* Rh3Mg2In (space group P4/mmm): DFT-LDA (remark: doubtful: it includes the strain energy of another functional's geometry) formation energy -0.46 eV atom⁻¹
* Mo6PtCu (space group Pm-3): HSE03 density of electronic states g(E) within roughly 0.2 eV on either side of the Fermi level 0.613 states/eV per atom
* Ni2Ag2Zn (space group I4/mmm): r²SCAN lowest optical-branch frequency at the BZ center (negative for an imaginary mode) 90.73 1/cm
* CaCu2Zn2 (space group I4/mmm): r²SCAN density of electronic states g(E) within roughly 0.2 eV on either side of the Fermi level 0.412 states/eV per atom
* Ag3SbO4 (space group P-43n), -1% [110] uniaxial strain: HSE strain energy per atom 0.116 meV/atom, applied uniaxial stress (σ > 0 for tension) -0.287 GPa
* TaSn3S4Se4 (space group P3m1): r2SCAN+D3(BJ) lowest optical-branch frequency at the BZ center (negative for an imaginary mode) -105.8 1/cm
* Sc2In2YN5 (space group R-3m): revTPSS theoretical bandgap energy 0.71 eV
* perovskite KZnF3 (space group Pm-3m), +1.5% biaxial strain in the (001) plane: mBJ theoretical bandgap energy 6.72 eV
* Ca2Mn3AgGe4 (space group C222): HSE formation energy -0.39 eV atom⁻¹
* AlB2P2Sb (space group P3m1), at the lattice parameters of GaB2P2Sb: GGA-PBEsol theoretical smallest direct gap 0.562 eV
* Rb2Mg2PSb (space group P4mm): AM05 (remark: doubtful) harmonic average of the effective mass of holes over crystal directions 0.539 mₑ
* LuSc3B8 (space group P6/mmm): HISS single-crystal elastic constant C33 425.3 GPa, single-crystal elastic constant C44 202.5 GPa, mixing enthalpy with respect to P6/mmm ScB2 and P6/mmm LuB2 9.082 meV/atom, Poisson's ratio (Voigt–Reuss–Hill average) 0.105, longitudinal acoustic velocity (polycrystalline average) 9.580 km s⁻¹, transverse elastic wave velocity in the polycrystal 6.364 km s⁻¹
* InGa3N4 (space group Pmm2): r2SCANh theoretical smallest direct gap 1.942 eV [lab value: In0.25Ga0.75N (alloy, wurtzite, P63mc): band gap = 2.71 eV (film, spectroscopic ellipsometry)]
* ScGaAl2N4 (space group Cm): r²SCAN theoretical smallest direct gap 3.804 eV
* ZrTe2S6 (space group C2/m), (001) biaxial strain, ε∥ = -3%, ε⊥ = 0: rVV10 (remark: without LO-TO splitting) highest phonon wavenumber at q = 0 (without LO–TO splitting) 307 1/cm
* NaMgAu2In2 (space group P-3m1): HSE cell volume per atom 21.0 A^3/atom
* TaW2Mo (space group Immm), P = 16 GPa: r²SCAN lowest optical-branch frequency at the BZ center (negative for an imaginary mode) 163.8 1/cm
* LaCu2Al (space group P63/mmc): r²SCAN e-ph resistivity at room temperature (I ∥ ab) 35.87 μΩ-cm, ρc (phonon-limited, 300 K) 105.0 μΩ-cm, dimensionless electron–phonon coupling λel-ph 0.771, average distance an electron travels between collisions at room temperature 3.967 nm
* AgCuBi (space group I4mm): r²SCAN (remark: doubtful: differences from other cells or methods may come from unequal k-meshes, smearings or other settings) lowest optical-branch frequency at the BZ center (negative for an imaginary mode) 32.06 1/cm
* MoSi2C3 (space group P3m1): GGA-PBEsol lowest optical-branch frequency at the BZ center (negative for an imaginary mode) 119.5 1/cm
* SrSnS2 (space group Cm): GGA-PBEsol formation energy -1.34 eV atom⁻¹
* BaCoPtP2 (space group I-4m2), at the lattice parameters of BaCoNiP2: GGA-PBEsol lowest optical-branch frequency at the BZ center (negative for an imaginary mode) 95.04 1/cm
* FePdCu2 (space group P4mm), -1% [100] uniaxial strain: DFT-LDA density of electronic states g(E) within roughly 0.2 eV on either side of the Fermi level 0.651 states/eV per atom, average vF 4.026 10⁵ m/s, spin polarization near the Fermi level -45.58 %, largest single-site spin moment (m_max) 2.646 Bohr magnetons
* TiAuZn2 (space group F-43m): r²SCAN dimensionless electron–phonon coupling λel-ph 0.550, average distance an electron travels between collisions at room temperature 3.519 nm